formula	symmetry	theory	V/N [Å3/atom]	observed
Sn3Ge2Se10	C2/m	r2SCAN+D3(BJ)	24.9	-
rhombohedral Sr2La3ScSn2O12	R3	DFT-PBEsol	14.6	-
rhombohedral As2SSe2	R-3m	rev-vdW-DF2	22.2	-
orthorhombic Sc4BiTe3	Pmm2	DFT-HSE06	26.0	-
tetragonal ThZn4	I4/mmm	r2SCAN+SOC	18.5	volume 18.87 Å³/atom (diffraction)
TaV7Cr2Mn2	I4mm	DFT-r2SCAN	12.8	-
orthorhombic VRh5	Amm2	r2SCAN+rVV10	13.4	-
tetragonal V12ZnHg3N2	I4mm	SevenNet-0 (machine-learned potential)	13.8	-
monoclinic NaLi3H4Se4	P2	PET-OMAD-S (machine-learned potential)	19.0	-
Li2PtBr6	P-31m	r2SCAN+D3(BJ)	25.6	-
cubic Sc5CuS8	F-43m	DFT-r2SCAN	21.2	-
rhombohedral MgHfO3	R-3	r2SCAN+D3(BJ)	11.4	-